DFT results

When HfSn2SiO8 (C2/m) is calculated with SevenNet-0+D3(BJ) (machine-learned potential) (remark: without LO-TO splitting), the maximum zone-center phonon frequency (no LO-TO splitting) is 776 cm-1.

When unstrained ZnGeN2 (Pna21) is measured, the highest zone-centre phonon is 785.9 cm⁻¹ (single crystal, polarized micro-Raman). When ZnGeN$_2$ (zinc germanium nitride) (R3m, rhombohedral) (+1.6% biaxial strain parallel to (0001)) is calculated with PET-OMAD-S (machine-learned potential) (remark: without LO-TO splitting), the maximum zone-center phonon frequency (no LO-TO splitting) is 750 cm-1.

We ran SevenNet-0 (machine-learned potential) on RuZrBa$_2$O$_6$ (P4/mmm, tetragonal) (remark: not the ground state; without LO-TO splitting) and found that its maximum zone-center phonon frequency (no LO-TO splitting) is 621 cm-1.

Experimentally, CdTe (F-43m) has a highest zone-centre phonon of 141 cm⁻¹ (Raman scattering). We ran DFT (r2SCAN) on rock-salt CdTe (Fm-3m) (remark: without LO-TO splitting) and found that its maximum zone-center phonon frequency (no LO-TO splitting) is 71 cm-1.

When PtVSi (F$\bar{4}$3m, cubic) is calculated with MACE-MPA-0 (machine-learned potential) (remark: without LO-TO splitting), the maximum zone-center phonon frequency (no LO-TO splitting) is 264 cm-1.

When a 2D sheet of C (carbon) (uniaxial ΔL/L$_0$ = -1% along the in-plane direction orthogonal to a shortest lattice vector) is calculated with DFT (LDA) (remark: doubtful: the k-mesh, or the interpolation on it, may be too coarse; without LO-TO splitting), the maximum zone-center phonon frequency (no LO-TO splitting) is 1641 cm-1.

We ran PET-MAD-S 1.6 (machine-learned potential) on ordered In$_{0.25}$Ga$_{0.25}$Al$_{0.5}$N (P3m1, trigonal) (remark: without LO-TO splitting) and found that its maximum zone-center phonon frequency (no LO-TO splitting) is 791 cm-1.

When Ni2GaAl (Fm-3m) is calculated with DFT (LDA) (remark: without LO-TO splitting), the maximum zone-center phonon frequency (no LO-TO splitting) is 318 cm-1.

When PbSiCTe (R3m, rhombohedral) is calculated with DFT (LDA) (remark: without LO-TO splitting), the maximum zone-center phonon frequency (no LO-TO splitting) is 919 cm-1.

In the lab, CdS (F-43m) shows a highest zone-centre phonon of 246 cm⁻¹ (film, 4.1 nm, 100 K, in situ resonant Raman). When wurtzite cadmium sulphide is calculated with CHGNet 0.3.0+D3(BJ) (machine-learned potential) (remark: without LO-TO splitting), the maximum zone-center phonon frequency (no LO-TO splitting) is 288 cm-1.

We ran SevenNet-l3i5 (machine-learned potential) on ordered PbSi$_{0.5}$Ge$_{1.5}$ (P3m1, trigonal) (remark: without LO-TO splitting) and found that its maximum zone-center phonon frequency (no LO-TO splitting) is 318 cm-1.

Experiment gives BiNbO4 (Pnna) a highest zone-centre phonon of 894 cm⁻¹ (powder, Raman scattering at room temperature). We ran MACE-MPA-0+D3(BJ) (machine-learned potential) on BiNbO$_4$ (bismuth niobate) (P$\bar{4}$m2, tetragonal) (remark: without LO-TO splitting) and found that its maximum zone-center phonon frequency (no LO-TO splitting) is 625 cm-1.

As measured, ZnF2 (P42/mnm) has a highest zone-centre phonon of 522 cm⁻¹ (rutile, B2g Raman). When rutile ZnF2 (P42/mnm) is calculated with PBEsol+D3 (remark: without LO-TO splitting), the maximum zone-center phonon frequency (no LO-TO splitting) is 526 cm-1.

In experiments on NbK3O8 (I-42m), the highest zone-centre phonon is 840 cm⁻¹ (powder, room-temperature Raman). When NbK$_3$O$_8$ (I$\bar{4}$2m, tetragonal) is calculated with DFT (r2SCAN) (remark: without LO-TO splitting), the maximum zone-center phonon frequency (no LO-TO splitting) is 912 cm-1.

When half-Heusler TiPtGe (F-43m) (+1.6% biaxial strain in the (001) plane) is calculated with DFT-PBEsol (remark: without LO-TO splitting), the maximum zone-center phonon frequency (no LO-TO splitting) is 250 cm-1.

Experimentally, unstrained Cu3NbS4 (P-43m) has a highest zone-centre phonon of 440 cm⁻¹ (infrared reflectivity). We ran DFT (LDA) on sulvanite Cu3NbS4 (P-43m) (-1% uniaxial strain along [001]) (remark: without LO-TO splitting) and found that its maximum zone-center phonon frequency (no LO-TO splitting) is 443 cm-1.

When InAlPSb (Pmm2) (+2.4% uniaxial strain along [001], other dimensions held) is calculated with PBEsol+D3(BJ) (remark: without LO-TO splitting), the maximum zone-center phonon frequency (no LO-TO splitting) is 379 cm-1.

We ran PET-OMat-S (machine-learned potential) on fluorite-type PtSn2 (Fm-3m) (on the lattice of PtIn2) (remark: without LO-TO splitting) and found that its maximum zone-center phonon frequency (no LO-TO splitting) is 141 cm-1.

When NbN (niobium mononitride) (I4$_1$md, tetragonal) is calculated with DFT-PBEsol (remark: without LO-TO splitting), the maximum zone-center phonon frequency (no LO-TO splitting) is 587 cm-1.

We ran DFT-PBE on LaB$_2$ (I4/mmm, tetragonal) (remark: without LO-TO splitting) and found that its maximum zone-center phonon frequency (no LO-TO splitting) is 1086 cm-1.

Experimentally, LiNbO3 (R-3) has a highest zone-centre phonon of 738 cm⁻¹ (powder, Raman scattering). We ran DFT-PBEsol on LiNbO$_3$ (LN) (R$\bar{3}$c, rhombohedral) (remark: without LO-TO splitting) and found that its maximum zone-center phonon frequency (no LO-TO splitting) is 801 cm-1.

When half-Heusler AlLiGe is calculated with DFT (r2SCAN) (remark: without LO-TO splitting), the maximum zone-center phonon frequency (no LO-TO splitting) is 343 cm-1.

We ran DFT-PBE on AlNi$_2$Sb (P4mm, tetragonal) (remark: without LO-TO splitting) and found that its maximum zone-center phonon frequency (no LO-TO splitting) is 311 cm-1.

When NbBiLi$_2$O$_6$ (R$\bar{3}$, rhombohedral) is calculated with SevenNet-l3i5 (machine-learned potential) (remark: without LO-TO splitting), the maximum zone-center phonon frequency (no LO-TO splitting) is 724 cm-1.

We ran DFT-PBEsol on Bi$_2$Sr$_4$O (I4/mmm, tetragonal) (remark: without LO-TO splitting) and found that its maximum zone-center phonon frequency (no LO-TO splitting) is 283 cm-1.

When InAu (P4/mmm, tetragonal) is calculated with MACE-MPA-0 (machine-learned potential) (remark: without LO-TO splitting), the maximum zone-center phonon frequency (no LO-TO splitting) is 83 cm-1.

We ran DFT-PBE on a 2D sheet of TaSe$_2$ (tantalum diselenide) (uniaxial ΔL/L$_0$ = +1% along the in-plane direction orthogonal to a shortest lattice vector) (remark: without LO-TO splitting) and found that its maximum zone-center phonon frequency (no LO-TO splitting) is 252 cm-1.

When InYN$_2$ (R$\bar{3}$m, rhombohedral) is calculated with PET-OMat-S (machine-learned potential) (remark: without LO-TO splitting), the maximum zone-center phonon frequency (no LO-TO splitting) is 523 cm-1.

When ordered ZnS$_{0.6}$Se$_{0.2}$Te$_{0.2}$ (R3m, rhombohedral) is calculated with PET-OMat-S (machine-learned potential) (remark: without LO-TO splitting), the maximum zone-center phonon frequency (no LO-TO splitting) is 316 cm-1.

When Cs$_2$SnI$_6$ (cesium hexaiodostannate) (Fm$\bar{3}$m, cubic) ((110) biaxial strain, ε$_∥$ = +1%, ε$_⊥$ = 0) is calculated with MACE-MPA-0 (machine-learned potential) (remark: without LO-TO splitting), the maximum zone-center phonon frequency (no LO-TO splitting) is 148 cm-1.

We ran PET-OMAD-S (machine-learned potential) on a 2D sheet of WTe$_2$ (tungsten telluride) (biaxial in-plane strain ε = +0.5%) (remark: without LO-TO splitting) and found that its maximum zone-center phonon frequency (no LO-TO splitting) is 243 cm-1.

When InAs (zinc blende, F-43m) is measured, the highest zone-centre phonon is 218.7 cm⁻¹ (300 K, micro-Raman backscattering). When rock-salt InAs (Fm-3m) is calculated with DFT-PBEsol (remark: without LO-TO splitting), the maximum zone-center phonon frequency (no LO-TO splitting) is 122 cm-1.